Calculated properties

## IrPdNi2Si4 in Pm
SCAN results
electronic density of states near the Fermi level (within about 0.2 eV): 0.258 states/eV per atom

## 3R-MoSSe, (0001)-plane biaxial strain: +1%
DFT-PBE results
me*: 0.62 m₀

## Mg3CO in Cmme, at a pressure of 4 GPa
DFT (LDA) results
average volume per atom: 13.0 Å³/atom

## AlB3N4 in Imm2
DFT (LDA) results
me*: 0.53 m₀

## Ni3Ag3Sn2 in Pm
PET-OMat-S (machine-learned potential) results
remark: without LO-TO splitting
highest Γ-point phonon frequency: 216 cm^-1

## NbW3S8 in Imm2
r2SCAN+D3(BJ) results
formation enthalpy: -1.05 eV per atom

## ZrTi3Ge4Si4 in C2
DFT-r2SCAN results
a-axis lattice constant: 8.540 Å
unit-cell edge length b: 4.995 Å
length of lattice vector c: 8.758 Å
crystallographic density Dx: 5.669 g/cm3
mean NN distance: 2.581 Å
interaxial angle β in the conventional cell: 90.06 degrees

## CuWS4 in P-1
DFT (LDA) results
formation enthalpy: -0.56 eV per atom

## WSSe, sheet, +2% biaxial strain in its plane
DFT-PBE results
computed VBM–CBM gap: 1.30 eV

## CsCl-type ruthenium monosilicide in Pm-3m
DFT-PBE results
longitudinal acoustic velocity (polycrystalline average): 6.807 km s⁻¹
shear sound speed (polycrystalline): 3.501 km s⁻¹
Debye temperature derived from elastic moduli: 500.8 K

## hafnium(IV) chloride (HfCl4) in P2/c
DFT (LDA) results
remark: doubtful: the differences between the cells may be largely numerical noise or rounding
directionally averaged hole effective mass (harmonic mean): 1.570 m₀

## Ga2PAs in P3m1, at a pressure of 4.5 GPa
PBE+D3(BJ) results
average volume per atom: 20.7 Å³/atom

## TiPt3Al2 in P-3m1
EAM (force field) results
remark: without LO-TO splitting
highest Γ-point phonon frequency: 231 cm^-1

## rutile hafnium(IV) oxide, (001)-plane biaxial strain: +0.8%
DFT (LDA) results
average volume per atom: 12.3 Å³/atom
experiment: unstrained HfO2 (P21/c): volume 11.53 Å³/atom (diffraction)

## YBi2FeO6 in R3
rSCAN results
highest spin moment of any atom: 4.090 μ_B

## WC-type molybdenum monophosphide, biaxially strained by +2.4% in the (0001) plane, cell otherwise fixed
DFT-PBE results
electronic density of states near the Fermi level (within about 0.2 eV): 0.468 states/eV per atom
mean Fermi speed: 5.372 10⁵ m/s
ΔE vs. the undeformed cell: 22.13 meV per atom
mean biaxial stress (tension positive): 9.909 GPa

## PtSeS in P3m1, (0001)-plane biaxial strain: +3%
rev-vdW-DF2 results
electronic density of states near the Fermi level (within about 0.2 eV): 0.251 states/eV per atom
ΔE vs. the undeformed cell: 19.61 meV per atom
mean biaxial stress (tension positive): 5.310 GPa

## CsFe2Pb9 in P6/mmm
DFT-PBE results
highest spin moment of any atom: 2.470 μ_B

## KBa3Ru2O9 in P6_3/mmc
MACE-MPA-0 (machine-learned potential) results
C44: 26.49 GPa
polycrystalline Poisson's ratio ν (Hill average): 0.292
longitudinal acoustic velocity (polycrystalline average): 4.507 km s⁻¹
shear sound speed (polycrystalline): 2.444 km s⁻¹
Debye temperature derived from elastic moduli: 311.1 K

## Cd4MnS5 in R3m
WC results
highest spin moment of any atom: 4.598 μ_B

## Ba2ZrSnO6 in P4/mmm, +1.2% biaxial strain in the (110) plane
DFT-PBEsol results
remark: doubtful
directionally averaged hole effective mass (harmonic mean): 1.196 m₀

## LaScBr4Cl2 in Pm
DFT (LDA) results
me*: 1.77 m₀

## Sr2HfPbO6 in P4/mmm
MACE-MPA-0 (machine-learned potential) results
remark: without LO-TO splitting
highest Γ-point phonon frequency: 714 cm^-1

## Ru2Cu3Al3 in P-6m2
DFT-PBE results
crystallographic density Dx: 6.698 g/cm3
mean NN distance: 2.466 Å
a-axis lattice constant: 4.188 Å
length of lattice vector c: 7.732 Å
⟨dNN⟩ (Ru site, 11-fold coordination): 2.624 Å